Simulation summary

1. Bi31CrO32Se16 in Cmm2: DFT-r2SCAN (remark: the magnetic order is undecided) net moment 0.04 μB per atom
2. Nb$_4$Ni$_2$C in Fd-3m, #227: DFT-r2SCAN bulk modulus 219 GPa
3. SrCd2P2 in P-3m1: DFT-r2SCAN theoretical band gap 1.22 eV [experiment: band gap 1.29 eV (a direct gap, at 298 K, by photoluminescence, on a powder)]
4. Cd5TeS4 in I-4: DFT-r2SCAN net moment 0.00 μB per atom
5. NaY(SO4)2 in C2/m: r²SCAN+rVV10 density 3.11 g/cm³, energy above competing phases 50 meV/atom, cohesive energy 5.11 eV/atom [experiment: NaY(SO4)2 (monoclinic, P21/m): density 3.311 g/cm³ (X-ray density, powder XRD)]
6. anti-K2NiF4-type Ca$_4$Bi$_2$O: DFT-HSE06 theoretical least direct gap 1.73 eV
7. Mn$_2$Pt$_5$Zn in Pbam, #55: DFT-r2SCAN bulk modulus 208 GPa
8. Ta$_3$AlC$_2$ MAX phase: DFT (LDA) bulk modulus 247 GPa
9. Mg$_8$Cd$_8$O$_{15}$Te in P1, #1: r²SCANh theoretical band gap with spin-orbit coupling 1.98 eV, density 6.27 g/cm³, energy above competing phases 236 meV/atom
10. CaPd$_6$BAs in F-43m, #216: DFT-r2SCAN net moment 0.00 μB per atom
11. Lu$_{17}$Al$_6$CrO$_{36}$(100) surface in P1, #1: DFT-r2SCAN (remark: may be polar) surface energy 1.75 J/m²
12. rhombohedral LaAlO$_3$ in R-3c, #167: HSE06 with spin-orbit coupling where it matters, over all directions mean electron mass 0.58 electron masses
13. HfMoC2 in R3m, interstitial S: DFT-r2SCAN change of the cell's net moment with one S atom added 0.00 μB
14. Gd$_7$LuNb$_8$O$_{32}$ in C2, #5: DFT-r2SCAN bulk modulus 146 GPa
15. Ti$_4$Zn$_3$Ga in Pmmm, #47: DFT-r2SCAN net moment 0.00 μB per atom
16. CsCl-type TiBe: the learned potential PET-OMATPES (at r²SCAN+rVV10's structures) formation energy by a learned potential -0.173 eV per atom, height above the mixture of other formulas by a learned potential 23 meV per atom, pressure by a learned potential at DFT's cell 0.8 GPa
17. Y$_2$PS(10-14) surface in R-3m, #166: DFT-r2SCAN (remark: on (10−14), next to Y) barrier to splitting adsorbed H2 in r2SCAN 1.57 eV, barrier to splitting gaseous H2 in r2SCAN 1.402 eV, energy of H2's fragments side by side in r2SCAN 0.93 eV, transition-state energy for splitting H2 in r2SCAN 1.40 eV
18. TbCuW$_2$O$_8$ in P-1, #2: DFT-r2SCAN volume 12.4 Å³ per atom [experiment: volume 12.75 Å³/atom (diffraction)]
19. MgTa$_2$O$_6$ in P4$_2$/mnm, #136: DFT-HSE06 theoretical band gap 4.46 eV [experiment: band gap 4.28 eV (absorption edge in optical transmission)]
20. Hf36ZrSi17C18 in P-6m2: DFT-r2SCAN density 10.69 g/cm³, energy above competing phases 145 meV/atom, cohesive energy 7.09 eV/atom, states at Fermi level 0.37 per eV per atom
21. Sc5Sb4Se in R-3m: DFT-r2SCAN bulk modulus 72 GPa
22. Ta$_3$O$_6$N in Cm, #8: HSE06 with spin-orbit coupling where it matters, at 300 K density-of-states mass of the electrons in HSE06 1.07 mₑ
23. Heusler Mn$_2$VAl in Fm-3m, #225: DFT-PBEsol density 6.59 g/cm³, energy above competing phases -9 meV/atom, states at Fermi level 0.72 per eV per atom
24. HfV3O9 in Cc: r²SCAN+U density 3.61 g/cm³, energy above competing phases 51 meV/atom
25. Rh$_5$Pt$_2$ in I4/mmm, #139: DFT-r2SCAN shear modulus 127 GPa, Young's modulus 330 GPa
26. Y$_3$Cu$_2$Al$_7$(10-10) surface in R-3m, #166: DFT-r2SCAN surface energy 1.42 J/m²
27. ZrAgZn in P6$_3$/mmc, #194: DFT-r2SCAN shear modulus 43 GPa, Young's modulus 114 GPa
28. Ag2Te4O11 in P-1: DFT-r2SCAN electronic permittivity 5.26, lowest optical vibration at Γ 38 cm⁻¹, highest vibration at Γ, with the longitudinal shift 779 cm⁻¹
29. CdAlAsS(11-20) surface in R3m, #160: DFT-r2SCAN surface energy 0.62 J/m²
30. Ca3Pd3In in Cmcm: DFT-r2SCAN density 5.65 g/cm³, energy above competing phases 22 meV/atom, cohesive energy 3.71 eV/atom, states at Fermi level 0.44 per eV per atom
31. Ni5Al6 in P-3m1, (11-20) surface, no spin: DFT-r2SCAN surface energy 1.78 J/m²
32. murdochite-type Ni$_6$MnO$_8$ in Fm-3m, #225: r²SCAN+U theoretical least direct gap 2.73 eV